Calculated properties

crystal & space group & system & functional & volume per atom [Å³ per atom] & experiment \\
\hline
nickel tungstate & P2/c & in the ferromagnetic phase & DFT-r2SCAN & 10.6 & NiWO4 (P2/c): volume = 10.65 Å³/atom (diffraction) \\
WMoS₃O & Imm2 & - & DFT-PBEsol & 16.2 & - \\
AuIn2Sn2 & I4mm & - & PET-OMAD-S (machine-learned potential) & 23.8 & - \\
Cd2STe & P3m1 & +1.5% biaxial strain in the (0001) plane & PET-OMAD-S (machine-learned potential) & 29.8 & - \\
B₂NAs & R3m & - & DFT-PBEsol & 9.7 & - \\
PbSi5C6 & P3m1 & - & DFT-PBEsol & 11.5 & - \\
Be₂MgZn₂O₅ & Cm & biaxial ε_∥ = -1.5%, (001) plane & DFT-PBEsol & 9.5 & - \\
ordered Mg₀.₅Zn₀.₅O & P4̄m2 & P = 4 GPa & SevenNet-0 (machine-learned potential) & 12.0 & - \\
ordered CoGe₀.₅Si₀.₅ & P2₁/c & - & DFT-PBE & 12.5 & - \\
ThRu2Si2 & I4/mmm & - & PET-OMat-S (machine-learned potential) & 17.4 & - \\
CoAgCu2 & Pmm2 & +1.6% uniaxial strain along [001] & DFT-PBEsol & 12.6 & - \\
LaScAl₂O₆ & R32 & - & r²SCAN+D3(BJ)-ATM & 10.2 & - \\
InGa2Sb2As & P3m1 & -0.5% biaxial strain in the (11-20) plane & DFT-PBEsol & 28.4 & - \\
rock-salt vanadium carbide & Fm3̄m & - & DFT-r2SCAN & 9.0 & volume = 9.14 Å³/atom (diffraction) \\
Ti₃VB₄ & Pm & biaxial ε_∥ = +2%, (001) plane & PET-MAD-S 1.6 (machine-learned potential) & 10.5 & - \\
Mg3Hf2O7 & Cmc21 & - & DFT-PBEsol & 11.2 & - \\
L12 MnNi₃ & Pm3̄m & - & DFT-PBEsol & 10.8 & volume = 11.60 Å³/atom (diffraction) \\
CuAl2-type CuIn₂ & I4/mcm & - & DFT-PBE & 20.5 & - \\
AlB3N4 & Pmm2 & - & rev-vdW-DF2 & 10.4 & - \\
zinc-blende CdS & F-43m & +0.75% uniaxial strain along [111] & revPBE+D3 & 24.7 & unstrained CdS (F-43m): volume = 24.81 Å³/atom (diffraction) \\
Sr2LaNbO6 & Amm2 & - & MACE-MPA-0 (machine-learned potential) & 18.4 & - \\
γ-gallium selenide & - & - & PBE+D4 & 24.0 & GaSe (P63/mmc): volume = 24.24 Å³/atom (diffraction) \\
SrTl & Pm3̄m & biaxial ε_∥ = -1.2%, (001) plane & DFT-r2SCAN & 33.2 & unstrained SrTl (Pm-3m): volume = 32.92 Å³/atom (diffraction) \\
HFeO₂ & Cmcm & initially C2/m & DFT-PBE & 8.8 & volume = 9.26 Å³/atom (diffraction) \\